First-principles data

Task: estimate the LAK result for Sn₂ZrTiO₆ in P4mm (remark: doubtful: it includes the strain energy of another functional's geometry).
Answer: heat of formation -2.6 eV per atom

Q: What does DFT-PBEsol give for YSc₂Al₃N₆ in P3m1?
A: The cell volume per atom is 10 Å³ per atom.

Q: What does DFT-PBEsol give for Zn₂SSe in P4̄m2 (-2.4% biaxial strain in (001), no Poisson relaxation)?
A: The mean nearest-neighbour (NN) spacing is 2.322 Å, the distance from selenium to the closest atom in its first coordination shell is 2.388 Å and the d_max from Se to its first coordination shell is 2.388 Å.

Q: What does MACE-MPA-0 (machine-learned potential) give for In₃Ga₂N₅ in R3̄m?
A: The cell volume per atom is 12 Å³ per atom.

Task: estimate the DFT-PBEsol result for YScAl₂O₆ in P2₁/c.
Answer: cell volume per atom 11 Å³ per atom

Q: What does PET-OMat-S (machine-learned potential) give for La₂PdSi₆ in Amm2?
A: The heat of formation is -0.5 eV per atom.

Task: estimate the DFT-r2SCAN result for Ta₄Ru₂N₃ in C2/m ((001)-plane biaxial strain: +0.75%).
Answer: lattice parameter a 5.227 Å, unit-cell parameter b 9.260 Å, unit-cell edge length c 4.781 Å, crystallographic density Dx 13.89 g/cm³, mean nearest-neighbour (NN) spacing 2.117 Å and distance from ruthenium to the closest atom in its first coordination shell 2.180 Å

Task: estimate the PET-OMat-S (machine-learned potential) result for Ru₄N in Pm3̄m (using the Fe₄N cell parameters) (remark: without LO-TO splitting).
Answer: maximum zone-center phonon frequency (no LO-TO splitting) 655 cm-1

Task: estimate the DFT-r2SCAN result for W₂MoCrC₄ in Pmm2 (67% unlike-species pairs, Pmm2 ordering).
Answer: lattice parameter a 2.882 Å, unit-cell parameter b 5.562 Å, unit-cell edge length c 4.968 Å, crystallographic density Dx 11.76 g/cm³ and mean nearest-neighbour (NN) spacing 2.141 Å

Task: estimate the DFT-HSE06 result for Ge₃Si₅ in Cmm2.
Answer: calculated E_gap 1.0 eV

Task: estimate the DFT-PBEsol result for Cd₃ZnS₄ in P4̄3m ((001)-plane biaxial strain: +0.5%).
Answer: cell volume per atom 23 Å³ per atom

Q: What does DFT-PBEsol give for Mg₅CdO₆ in Cmmm?
A: The crystallographic density Dx is 4.497 g/cm³, the mean nearest-neighbour (NN) spacing is 2.104 Å, the lattice parameter a is 4.347 Å, the unit-cell parameter b is 12.93 Å, the unit-cell edge length c is 4.336 Å and the ⟨d⟩ from the Cd site to its 6 NNs is 2.210 Å.

Task: estimate the PET-MAD-S 1.6 (machine-learned potential) result for Pb₃Si in P3m1.
Answer: isotropic shear modulus μ (Hill approximation) 13.22 GPa, E_Hill 35.51 GPa, C11 55.93 GPa, C12 29.59 GPa, C13 27.02 GPa and C33 60.72 GPa

Q: What does DFT-PBE give for Hg2SeTe in P-4m2?
A: The softest optical mode frequency at q = 0 (negative if unstable) is 16.12 cm-1.

Q: What does AM05 give for Mn₂IrCoGe₂ in P6̄m2?
A: The electronic density of states near the Fermi level (within about 0.2 eV) is 0.721 states/eV per atom, the spin polarization near EF is -9.95 % and the highest spin magnetic moment among all atomic sites is 2.775 μ_B.

Q: What does SCAN give for hcp Ti?
A: The cell volume per atom is 17 Å³ per atom.
Measurements on Ti (P63/mmc) find a volume of 17.66 Å³/atom (diffraction).

Task: estimate the DFT-r2SCAN result for Ba₃NiIrO₆ in R3̄c.
Answer: magnetic moment 0.1 μB/atom

Task: estimate the DFT-PBEsol result for MgCdZn₂O₄ in Pm.
Answer: orientationally averaged effective hole mass (harmonic average) 0.508 m₀

Task: estimate the DFT-PBEsol result for Pb₂SSe in P4/mmm.
Answer: relative energy vs. R3̄m ordering 9.568 meV per atom

Task: estimate the HSE06@PBE result for alpha-quartz GeO2 in P3221 (at 1.5 GPa).
Answer: calculated E_gap 5.3 eV
In experiments on GeO2 (hexagonal, quartz type, P3121) at ambient pressure, the band gap is 6.6 eV.

Q: What does DFT-PBEsol give for Mg2CdCaS4 in Cm?
A: The CBM effective mass is 0.25 m₀.

Task: estimate the DFT-PBE result for CuO₂ in Fd3̄m (at 4 GPa).
Answer: lattice parameter a 8.122 Å, crystallographic density Dx 4.738 g/cm³, mean nearest-neighbour (NN) spacing 1.930 Å, distance from copper to the closest atom in its first coordination shell 1.930 Å, d_max from Cu to its first coordination shell 1.930 Å and (V − V0)/V0 -5.497 %

Task: estimate the DFT-PBE result for HfNbO₄ in P2₁/c (remark: doubtful).
Answer: electronic density of states near the Fermi level (within about 0.4 eV) 0.532 states/eV per atom

Task: estimate the GFN1-xTB (tight binding) result for Ge₁₅Si in P3m1 (+2.4% biaxial strain in (0001), no Poisson relaxation).
Answer: strain energy 13.44 meV per atom and average in-plane normal stress (+ tensile, − compressive) 3.452 GPa

Task: estimate the DFT-PBE result for CdZn₂O₃ in Imm2 (+1.5% biaxial strain in (001), no Poisson relaxation).
Answer: calculated minimum direct band gap 0.166 eV

Task: estimate the DFT-r2SCAN result for a sheet of Bi₂SSeTe (under an in-plane biaxial strain of -0.75%) (remark: doubtful).
Answer: E_vac − E_VBM 6.1 eV

Task: estimate the MACE-MPA-0 (machine-learned potential) result for Co3PdNi2 in P3m1.
Answer: bulk modulus K 197 GPa

Q: What does PET-OMat-S (machine-learned potential) give for SnZnSSe in P3m1 (remark: doubtful: the cell is unstable against strain in DFT)?
A: The C11 is 55.36 GPa, the C12 is 24.87 GPa, the C13 is 18.31 GPa, the C33 is 37.43 GPa and the C44 is -11.59 GPa.

Task: estimate the GLLB-SC result for Sn₂Si₃Ge₅ in C2.
Answer: calculated E_gap 0.9 eV

Task: estimate the DFT-PBE result for TiNb₅N₆ in Cmmm.
Answer: cell volume per atom 11 Å³ per atom

Q: What does HSEsol give for PbHfO₃ in P4mm?
A: The calculated E_gap is 3.2 eV.
Experiment gives PbHfO3 (perovskite, Pbam) a band gap of 3.4 eV (optical measurement).

Task: estimate the DFT (LDA) result for Zr₂SnMoS₈ in P2/m.
Answer: calculated E_gap 0.0 eV